DFT results

Q: What does LAK give for EuIn₂Al₂ intermetallic (space group Imm2, No. 44) (remark: doubtful)?
A: The density of states within about 0.2 eV of the Fermi level is 0.284 states/eV per atom and the spin polarisation near the Fermi level is 23.38 %.

Task: estimate the GGA-PBE result for ZnCd intermetallic (space group Fd3̄m, No. 227).
Answer: density of states within about 0.2 eV of the Fermi level 0.344 states/eV per atom and mean Fermi velocity 15.97 10⁵ m/s

Q: What does LDA give for Hf₂Ti₃CN₄ (space group C2/m, No. 12) (ε_biax = +3% in the (100) plane)?
A: The density of states within about 0.2 eV of the Fermi level is 0.364 states/eV per atom, the energy relative to the unstrained cell is 35.09 meV/atom and the mean in-plane stress, positive in tension is 17.57 GPa.

Task: estimate the SCAN result for Sr₂BiNbO₆ (strontium bismuth niobium oxide) (space group P4/mmm, No. 123).
Answer: density of states within about 0.2 eV of the Fermi level 0.123 states/eV per atom

Q: What does GGA-PBE give for NaCl-type HfC (ε_biax = -1.6% in the (001) plane)?
A: The density of states within about 0.2 eV of the Fermi level is 0.141 states/eV per atom, the energy relative to the unstrained cell is 11.91 meV/atom and the mean in-plane stress, positive in tension is -9.944 GPa.

Q: What does GGA-PBE give for CoPd intermetallic (space group P3m1, No. 156) (ε_biax = -1% in the (112̄0) plane)?
A: The density of states within about 0.2 eV of the Fermi level is 1.191 states/eV per atom, the spin polarisation near the Fermi level is -64.45 %, the largest spin moment on one atom is 1.985 μB, the energy relative to the unstrained cell is 2.177 meV/atom and the mean in-plane stress, positive in tension is -2.714 GPa.
As measured, unstrained Co0.5Pd0.5 (alloy, Fm-3m) has an ordered moment of 1.97 μB (for Co, magnetic diffuse neutron scattering).

Q: What does r²SCAN give for MgCuBi intermetallic (space group F4̄3m, No. 216) (in the MgCuSn lattice)?
A: The density of states within about 0.2 eV of the Fermi level is 0.132 states/eV per atom.

Task: estimate the GGA-PBEsol result for tetrataenite (NiFe) (under uniaxial strain of +1% in the [100] direction).
Answer: density of states within about 0.2 eV of the Fermi level 0.646 states/eV per atom, mean Fermi velocity 4.548 10⁵ m/s, spin polarisation near the Fermi level -34.50 % and largest spin moment on one atom 2.550 μB
Experiment gives unstrained Fe0.5Ni0.5 (alloy, Fm-3m) an ordered moment of 2.6 μB (for Fe, neutron diffraction and magnetometry).

Q: What does LDA give for Sn₂CGe (space group P6₃mc, No. 186) (ε_biax = +2% in the (0001) plane)?
A: The density of states within about 0.2 eV of the Fermi level is 0.119 states/eV per atom, the energy relative to the unstrained cell is 8.211 meV/atom and the mean in-plane stress, positive in tension is 3.102 GPa.

Task: estimate the GGA-PBEsol result for Be₄ReGa intermetallic (space group F4̄3m, No. 216) (under uniaxial strain of +3% in the [111] direction).
Answer: density of states within about 0.2 eV of the Fermi level 0.503 states/eV per atom and uniaxial stress, positive in tension 2.950 GPa

Q: What does GGA-PBE give for beta′-TaRu (ε_biax = +2% in the (001) plane)?
A: The density of states within about 0.2 eV of the Fermi level is 1.136 states/eV per atom, the mean Fermi velocity is 4.250 10⁵ m/s, the energy relative to the unstrained cell is 13.67 meV/atom and the mean in-plane stress, positive in tension is 5.757 GPa.

Q: What does GGA-PBEsol give for CaF2-type NiSi₂ (ε_biax = +1% in the (001) plane)?
A: The density of states within about 0.2 eV of the Fermi level is 0.298 states/eV per atom, the mean Fermi velocity is 6.614 10⁵ m/s, the energy relative to the unstrained cell is 0.898 meV/atom and the mean in-plane stress, positive in tension is 1.387 GPa.